First-principles data

Crystal  Space group  System  Functional  Remark  Result  expt.
sodium carbide (NaC)  I4_1/acd  (110)-oriented surface, thickness t = 11.9 Å  DFT-LDA  doubtful: it includes the strain energy of another functional's geometry  surface energy 0.58 J/m²  -
InGaTe2  -  Hg substitutional on Ga in a sheet, on 1 of 9 sublattice sites  GGA-PBE  -  vacuum work function 4.89 eV  -
Mg3ZnO4  P-43m  -  PET-OMat-S (machine-learned potential)  -  average volume per atom 12.3 A^3/atom  -
C14 Laves phase BaMg2  -  (10-10)-oriented surface, thickness t = 16.8 Å  DFT-LDA  -  surface energy 0.56 J/m²  -
GaAl3O6  R3  neutral vacancy on the Ga sublattice, 40-site supercell, all Δμ = 0 relative to the elemental phases  revTPSS  doubtful: it includes the strain energy of another functional's geometry  defect formation enthalpy ΔHf 8.90 eV  -
Au  Fm-3m  -  GGA-PBEsol  -  Drude plasma energy ħω_p averaged over directions 8.928 eV; orientationally averaged ρλ figure of merit 8.369 10⁻¹⁶ Ω m²; polycrystalline Poisson's ratio ν (Hill average) 0.435; isotropic aggregate VP 3.272 km/s; S-wave velocity of the polycrystalline material 1.109 km/s; ΘD (elastic) 146.0 K  plasma energy 9.03 eV, Poisson's ratio 0.42 (fcc), longitudinal speed of sound 3240 m/s (293 K, hard drawn), transverse speed of sound 1.2 km/s (approximate), Debye temperature 165 K (fcc, 0 K, calorimetric)
SnGeF4  P2_1  -  r2SCAN+rVV10+SOC  -  hole eff. mass (directional harmonic avg.) 2.634 m0  -
molysite (ferric chloride)  R-3  -  rVV10  not the ground state  maximum local spin moment 3.811 μB  ordered moment 4.3 μB (for Fe, 4.2 K, neutron diffraction)
ZnSnP2  P-4m2  neutral Zn-on-Sn antisite, 32-atom cell, from the pure elements  PBEsol+D3(BJ)  doubtful: it includes the strain energy of another functional's geometry  defect formation enthalpy ΔHf 1.60 eV  -
HfSn3S7Se  Pm  Al substitutional on Sn (site 3 of 3), on 1 of 6 sublattice sites  PET-MAD-S 1.6+D3(BJ) (machine-learned potential)  -  substitution energy -0.73 eV  -
ScInAl2O6  Cm  -  mBJ  -  average electron effective mass 0.51 m0  -
rhombohedral antimony selenide  -  ultrathin sheet, thickness of 2 layers  r2SCAN+rVV10  -  EA 4.88 eV  Sb2Se3 (Pnma): electron affinity 4.15 eV